Computed values

Crystal	Space group	Case	observed	Theory	Remark	Result
B20 nickel monosilicide	No. 198	-	NiSi (Pnma): volume 12.10 Å³/atom (diffraction)	r2SCAN+rVV10	-	volume per atom 11.1 Å3/atom
trigonal ordered Mo₀.₅W₀.₅N	No. 164	-	-	DFT (PBE)	-	volume per atom 10.1 Å3/atom
trigonal SnPtS₄	No. 156	+0.8% biaxial strain in the (0001) plane	-	PBE+D3(BJ)	-	strain energy 1.474 meV per atom; avg. in-plane stress (+ = tension) 1.427 GPa
monoclinic PdPtSi₂	No. 11	-	-	MACE-MPA-0 (machine-learned potential)	without LO-TO splitting	highest-frequency Γ mode without LO–TO splitting 349 cm⁻¹
rhombohedral ordered MnZr₀.₅Ti₀.₅O₃	No. 146	+2.4% biaxial strain in the (0001) plane	-	RPBE	not the ground state	largest local magnetic moment (spin contribution) 4.367 μ_B
tetragonal zinc chromite (ZnCr₂O₄)	No. 141	-	-	DFT (r2SCAN)	-	magnetization M 0.00 Bohr magnetons per atom
orthorhombic Ti₂CdPb	No. 47	-0.75% biaxial strain in the (001) plane	-	DFT (PBEsol)	-	DOS within ~0.2 eV of EF 0.819 states/eV per atom; Fermi velocity averaged over the Fermi surface 3.102 10⁵ m/s; strain energy 1.383 meV per atom; avg. in-plane stress (+ = tension) -1.472 GPa
tetragonal Cr₄N₃	No. 139	-	-	DFT (PBEsol)	doubtful	magnetization M 0.22 Bohr magnetons per atom
rhombohedral Ti₃Nb₂N₅	No. 166	-1.6% biaxial strain in the (10-10) plane	-	DFT (PBEsol)	-	DOS within ~0.2 eV of EF 0.410 states/eV per atom; strain energy 9.008 meV per atom; avg. in-plane stress (+ = tension) -9.053 GPa
tetragonal ordered Sn₀.₁Si₀.₄Ge₀.₅	No. 82	+1% uniaxial strain along [001]	-	DFT (r2SCAN)	-	volume per atom 22.7 Å3/atom
cubic Mn₃HgTe₄	No. 215	at 2 GPa	-	PW91	-	magnetization M 1.82 Bohr magnetons per atom
monoclinic Hf₂TiVO₈	No. 8	-0.75% uniaxial strain along [001]	-	DFT (r2SCAN)	doubtful	directionally averaged hole effective mass (harmonic mean) 6.644 mₑ